DFT results

[DFT-LDA] Na6Cl5I [Cmmm] (remark: doubtful): hole mass (harmonic mean over directions) = 1.260 m_e
[rVV10] BiSbS3 [C2/m], on the lattice of BiSbSe3: calculated band gap = 0.62 eV
[HSE06@PBE] Ge2N2O [Cmc2_1], at 4 GPa: calculated smallest direct gap = 4.713 eV
[optB88-vdW] cotunnite-type SrH2 [Pnma]: calculated band gap = 3.32 eV
[DFT (r2SCAN)] gallium phosphide [R-3m] (remark: doubtful: it includes the strain energy of another functional's geometry): formation energy = -0.36 eV per atom; vs observed: GaP (cubic, F-43m): formation enthalpy = -102.5 kJ/mol, or -0.5312 eV/atom (298 K)
[MACE-MPA-0 (machine-learned potential)] scandium tantalate [P-4m2]: volume = 10.8 Å³ per atom
[DFT (PBE)] Mn-Fe-Co compound MnFe2Co [Pmmm], -0.75% uniaxial strain along [100]: magnetic moment = 2.02 μB per atom
[PBE+D3(BJ)] niobium tungsten selenide (NbW3Se8) [Imm2], +3% shear strain between [001] and [010] (remark: doubtful): density of states within about 0.4 eV of the Fermi level = 0.265 states/eV per atom
[DFT (PBE)] iron cobalt boride (FeCoB2) [Pmn2_1], -0.5% biaxial strain in the (010) plane: density of states within about 0.2 eV of the Fermi level = 0.591 states/eV per atom, spin polarisation near the Fermi level = -65.67 %, largest spin moment on one atom = 1.262 μB, energy relative to the unstrained cell = 0.472 meV/atom, mean in-plane stress, positive in tension = -2.124 GPa
[DFT (PBE)] Sr-Al compound Sr5Al9 [R-3m], +2% biaxial strain in the (0001) plane: density of states within about 0.4 eV of the Fermi level = 0.452 states/eV per atom, energy relative to the unstrained cell = 6.043 meV/atom, mean in-plane stress, positive in tension = 1.887 GPa
[HSE06@PBE] ReK2Cl3Br3 [R3m], +1.5% shear strain between [0001] and [1-100]: largest spin moment on one atom = 2.204 μB
[DFT (PBE)] zirconium nitride [P6_3/mmc], -1% uniaxial strain along [1-100]: volume = 12.1 Å³ per atom; vs observed: unstrained ZrN (Fm-3m): volume = 11.99 Å³/atom (diffraction)
[DFT (PBEsol)] chromium molybdenum oxide (Cr2MoO9) [Cmmm], on the lattice of W2MoO9: calculated band gap = 0.00 eV
[MACE-MPA-0 (machine-learned potential)] ordered Mg0.75Zn0.25O [R-3m]: volume = 9.8 Å³ per atom
[SevenNet-0 (machine-learned potential)] TiVP2 [Imm2], +0.8% biaxial strain in the (010) plane: energy relative to the unstrained cell = 1.001 meV/atom, mean in-plane stress, positive in tension = 1.381 GPa
[PET-OMat-S+D3(BJ) (machine-learned potential)] MgB2I8 [P-3m1]: volume = 38.7 Å³ per atom